compound & symmetry & system & theory & remark & result & lab value \\
\hline
EuAuBi & P63/mmc & - & SevenNet-0 (machine-learned potential) & - & volume per atom 29.5 Å³/atom & - \\
As$_{2}$GeNi$_{7}$ & I4/mmm & - & GGA-PBEsol & - & electronic density of states near the Fermi level (within about 0.2 eV) 0.447 states/eV per atom & - \\
rubidium magnesium hydride Rb$_{2}$MgH$_{4}$ & I4/mmm & - & BEEF-vdW & - & volume per atom 18.2 Å³/atom & - \\
C$_{6}$Ge$_{2}$Pb$_{3}$Si$_{5}$ & P3m1 & - & rev-vdW-DF2 & - & volume per atom 16.1 Å³/atom & - \\
Sr2CoWO6 & Fm-3m, cubic & ε_biax = +1.6% in the (001) plane, all other strains zero & GGA-PBEsol & - & electronic density of states near the Fermi level (within about 0.2 eV) 0.441 states/eV per atom; spin polarization near E$_{F}$ -99.29 %; largest local spin magnetic moment μ$_{spin}$ 2.596 μ_B; E$_{strain}$ 6.135 meV/atom; mean in-plane stress σ$_{∥}$ (positive = tensile) 5.148 GPa & unstrained Sr2CoWO6 (P21/c): ordered moment = 2.35 μB (powder, for Co, 4 K, neutron diffraction) \\
CoNiP & P4/nmm & +3% biaxial strain in the (100) plane, other dimensions held & OFR2 & doubtful: the average over energy may be far from the value at the Fermi level itself, and can even change the other way & electronic density of states near the Fermi level (within about 0.2 eV) 0.229 states/eV per atom & - \\
palladium aluminum antimonide Pd$_{6}$AlSb & Amm2 & - & GGA-PBEsol & doubtful: it relaxed to a cell whose proportions differ from the given one's by over 8% & electronic density of states near the Fermi level (within about 0.4 eV) 0.451 states/eV per atom; energy per atom referenced to the P4/mmm atomic arrangement 2.023 meV/atom & - \\
titanium tantalum zinc carbide Ti$_{3}$TaZn$_{2}$C$_{2}$ & P3m1 & - & r²SCAN & - & compression modulus 144 GPa & - \\
C$_{4}$Hf$_{3}$NZr$_{2}$ & R3m & - & MACE-MPA-0 (machine-learned potential) & - & volume per atom 12.6 Å³/atom & - \\
Al$_{5}$As$_{4}$InP$_{2}$ & P3m1 & under an applied pressure of 0.5 GPa & HSE & - & calculated bandgap 1.33 eV & - \\
B$_{2}$OTi$_{3}$ & Immm & - & RPA@r2SCAN & - & energy per atom referenced to the C2/m atomic arrangement -23.50 meV/atom & - \\
barium calcium ruthenium selenide Ba$_{3}$CaRu$_{2}$Se$_{9}$ & P-3m1 & - & SCAN & - & electronic density of states near the Fermi level (within about 0.4 eV) 0.800 states/eV per atom & - \\
beryllium mercury zinc sulfide Be$_{3}$HgZn$_{3}$S$_{7}$ & R3m & - & r²SCAN & - & effective mass of electrons 0.39 mₑ & - \\
zinc lead arsenide Zn$_{2}$PbAs$_{3}$ & Cm & - & r²SCAN & - & average of the 4 shortest interatomic distances from the Pb site 2.709 angstrom & - \\
AlAsIn$_{2}$P$_{2}$ & P3m1 & - & GGA-PBEsol & - & effective mass of electrons 0.06 mₑ & - \\
LaFeIrGa2 & I-4m2 & on the lattice of LaFeIrSi2 & r²SCAN & - & electronic density of states near the Fermi level (within about 0.2 eV) 0.650 states/eV per atom; spin polarization near E$_{F}$ -6.08 %; largest local spin magnetic moment μ$_{spin}$ 2.631 μ_B & - \\
Zr2Mo2C3 & R-3m & - & DFT-LDA & - & electronic density of states near the Fermi level (within about 0.2 eV) 0.438 states/eV per atom & - \\
intermetallic Ti$_{5}$Fe$_{4}$Rh & P4/mmm & - & TM & - & volume per atom 13.0 Å³/atom & - \\
intermetallic CaMg$_{3}$La$_{2}$Ni$_{4}$ & C222 & same cell size and shape as CaMg$_{3}$La$_{2}$Pt$_{4}$ & PBEsol+DMFT & - & calculated bandgap 0.00 eV & - \\
strontium lead telluride SrPbTe$_{2}$ & P4/mmm & - & r²SCAN & - & calculated bandgap 1.45 eV & - \\
intermetallic MgYCu$_{2}$ & P6$_{3}$/mmc & under an applied pressure of 10 GPa & LAK & - & electronic density of states near the Fermi level (within about 0.2 eV) 0.665 states/eV per atom & - \\
intermetallic LaCoNiGa$_{5}$ & C2 & - & r²SCAN & - & electronic density of states near the Fermi level (within about 0.4 eV) 0.394 states/eV per atom & - \\
GaAlBSb3 & Cm & - & HSE & - & compression modulus 67 GPa & - \\
3R-S$_{2}$Ta & R3m & ε_[1-100] = -0.5%, uniaxial & vdW-DF-C09 & - & electronic density of states near the Fermi level (within about 0.2 eV) 0.779 states/eV per atom; Fermi velocity averaged over the Fermi surface 2.619 10⁵ m/s & - \\